First-principles data

Al$_2$PbTe (aluminum lead telluride) in #122 was studied in HSE06+D3, where its computed least direct gap equals 1.29 eV, its computed band gap with spin-orbit coupling equals 0.94 eV, its density equals 5.45 g/cm³ and its energy above competing phases equals 259 meV/atom.

Rb2ThMo3O12 in C2/c was studied in r2SCANh, where its static dielectric constant equals 9.

The (102) surface of FeB-type HfB in Pnma was studied in PBEsol, where its surface energy equals 2.7 J/m2.

CuC$_2$NH$_5$I in #15 was studied in HSE06+D3, where its volume equals 11 Å³/atom. When CuC2NH5I (C2/c) is measured, the volume is 12.16 Å³/atom (90 K, diffraction).